With GFN1-xTB (tight binding), we obtain for tetragonal ordered Sn0.25Si0.75 in P-4m2 (+1.5% biaxial strain in the (001) plane) (remark: without LO-TO splitting) a highest-frequency Γ mode without LO–TO splitting of 443 1/cm. With r2SCAN meta-GGA, we obtain for cubic Al1 Fe2 Nb1 in Fm-3m (on the lattice of VFe2Al) a maximum local spin moment of 0.000 μB. As measured, MgB2 (P6/mmm) has a band gap of 0 eV (a metal, no gap). With DFT (PBEsol), we obtain for AlB2-type MgB2 a calculated band gap Eg of 0.00 eV. With DFT (PBEsol), we obtain for inverse Heusler Mn2CoAl in F-43m (+2.4% biaxial strain in the (001) plane) (remark: doubtful) a mass per unit volume of 7.035 g/cc, an avg. NN distance rNN of 2.468 angstrom, a shortest bond length from Mn to its first coordination sphere of 2.468 angstrom, a maximum distance from Mn to its first-shell neighbors of 2.468 angstrom and a perpendicular strain ε⊥ along the (001) normal of -2.026 %. Calculations on trigonal Be1 S4 Zn3 in P3m1 (+2% biaxial strain in the (11-20) plane, other dimensions held) with DFT (PBEsol) yield an effective mass of electrons of 0.20 m0. With DFT-LDA, we obtain for Ge2Al2S5 in P-3m1 (remark: without LO-TO splitting) a highest-frequency Γ mode without LO–TO splitting of 425 1/cm. Calculations on orthorhombic Ba1 O6 Sn1 Sr1 Ti1 in Pmm2 with SevenNet-l3i5 (machine-learned potential) yield a GH of 81.64 GPa, an E_VRH of 203.3 GPa, a Hill-averaged Poisson ratio of 0.245, a polycrystalline P-wave velocity of 6.380 km/s, a polycrystalline transverse sound velocity of 3.707 km/s and a Debye characteristic temperature from elastic data of 512.7 K. With SevenNet-l3i5 (machine-learned potential), we obtain for monoclinic As1 Ga1 In4 P4 in Cm (+2% biaxial strain in the (001) plane) an energy difference ΔE with respect to the unstrained lattice of 6.771 meV/atom and an average in-plane stress (σxx + σyy)/2 (tensile > 0) of 2.050 GPa. In the lab, C1 N4 Si2 (Aea2) shows a = 5.44, b = 13.58, c = 4.81 Å (powder, diffraction, on the paper's own axes). Calculations on orthorhombic C1 N4 Si2 in Aea2 (-2.4% biaxial strain in the (001) plane) with DFT (PBEsol) yield a lattice parameter along the a axis of 5.376 angstrom, a lattice parameter b of 13.67 angstrom, a unit cell dimension c of 4.883 angstrom, a mass per unit volume of 2.299 g/cc, an avg. NN distance rNN of 1.492 angstrom and a shortest bond length from Si to its first coordination sphere of 1.688 angstrom. With DFT (PBEsol), we obtain for trigonal C1 Hf1 N1 Zr1 in P3m1 (+2.4% uniaxial strain along [1-100]) a volume of 12.2 Å³/atom. With DFT (PBE), we obtain for tetragonal ordered Sn0.2Si0.8C in I-4m2 (-0.75% biaxial strain in the (100) plane) (remark: doubtful) a mh* (harmonic average over directions) of 0.533 m0. Calculations on orthorhombic Ag2 F5 Li3 in Immm (-0.8% biaxial strain in the (001) plane) with r2SCAN meta-GGA yield a mh* (harmonic average over directions) of 2.213 m0. Calculations on orthorhombic ordered W0.75Mo0.25Se2 in Pmm2 (at 1.5 GPa) with DFT (PBEsol) (remark: doubtful) yield an effective mass of electrons of 0.68 m0. Calculations on HfTi3O8 in Cmmm (+1.5% uniaxial strain along [010]) with DFT (PBEsol) yield a maximum distance from Ti to its first-shell neighbors of 2.049 angstrom. Measurements on unstrained ZnO (P63mc) find a volume of 11.90 Å³/atom (298 K, diffraction). With SevenNet-l3i5 (machine-learned potential), we obtain for wurtzite ZnO (+1% uniaxial strain along [1-100]) a volume of 12.4 Å³/atom. With DFT (PBEsol), we obtain for rhombohedral Pb1 Se1 Te1 Zn1 in R3m a mass per unit volume of 7.901 g/cc, an avg. NN distance rNN of 2.830 angstrom, a lattice parameter along the a axis of 4.119 angstrom, a unit cell dimension c of 20.56 angstrom and an avg. NN distance at the Zn site (6 neighbors) of 2.779 angstrom. Calculations on orthorhombic ordered Ta0.5Nb0.5P in Imm2 (+1% uniaxial strain along [100], other dimensions held) with DFT (PBEsol) (remark: doubtful: the k-mesh, or the interpolation on it, may be too coarse) yield a wavenumber of the lowest-lying optical phonon at the Brillouin zone centre (negative if imaginary) of 159.1 1/cm. With PET-OMAD-S (machine-learned potential), we obtain for hexagonal Ag1 Zn3 in P-6m2 (+1.2% biaxial strain in the (0001) plane) a volume of 14.8 Å³/atom. Calculations on orthorhombic Nb3 O8 Ti1 in C222 with WC yield a N(E) within ~0.4 eV of EF of 0.358 states/eV per atom. With DFT-LDA, we obtain for orthorhombic Al3 N2 W1 in Imm2 a N(E) within ~0.2 eV of EF of 0.444 states/eV per atom. Calculations on tetragonal Co1 Hf2 Mn1 in I4mm with SevenNet-l3i5 (machine-learned potential) yield a volume of 15.7 Å³/atom. With DFT (PBEsol), we obtain for stannite Cu2MnSnS4 in I-42m (+0.75% biaxial strain in the (001) plane) a volume of 19.8 Å³/atom. Experiment gives GeSSe (α) a density of 4 g/cm³. Calculations on GeSSe in P3m1 with PBE+D3(BJ) yield a mass per unit volume of 4.878 g/cc, an avg. NN distance rNN of 2.490 angstrom, a lattice parameter along the a axis of 3.501 angstrom, a unit cell dimension c of 17.67 angstrom and an avg. NN distance at the Ge site (6 neighbors) of 2.495 angstrom. With DFT (PBE), we obtain for monoclinic Ge1 Ni1 Pt1 Si1 in P2_1/m (+2% uniaxial strain along [100]) a volume of 14.7 Å³/atom. Calculations on rhombohedral Cl1 N1 Pb2 in R-3m (at 2 GPa) with DFT (PBE) yield a N(E) within ~0.2 eV of EF of 0.119 states/eV per atom. With PET-OMat-S (machine-learned potential), we obtain for luzonite-type In0.75Ga0.25As in P-43m a volume of 28.1 Å³/atom. With PBEsol+D3(BJ), we obtain for In2TeP in Imma a N(E) within ~0.2 eV of EF of 0.209 states/eV per atom. Calculations on monoclinic Be3 Cd3 S5 Se1 in Cm with DFT (PBEsol) yield an avg. NN distance at the Be site (4 neighbors) of 2.214 angstrom. Calculations on orthorhombic Mo1 Nb1 Ru4 Ti2 in Pmmm (-2.4% biaxial strain in the (100) plane) with DFT (PBE) yield a N(E) within ~0.2 eV of EF of 0.850 states/eV per atom, an energy difference ΔE with respect to the unstrained lattice of 21.21 meV/atom and an average in-plane stress (σxx + σyy)/2 (tensile > 0) of -9.275 GPa. Calculations on BaHgPbSe3 in P-6 with DFT (PBE) yield a volume of 42.6 Å³/atom. Calculations on orthorhombic Ca1 S4 Zn3 in Amm2 with DFT (PBE) (remark: without LO-TO splitting) yield a highest-frequency Γ mode without LO–TO splitting of 347 1/cm. With GFN1-xTB (tight binding), we obtain for tetragonal Ge1 Si2 in I-4m2 a wavenumber of the lowest-lying optical phonon at the Brillouin zone centre (negative if imaginary) of 82.07 1/cm.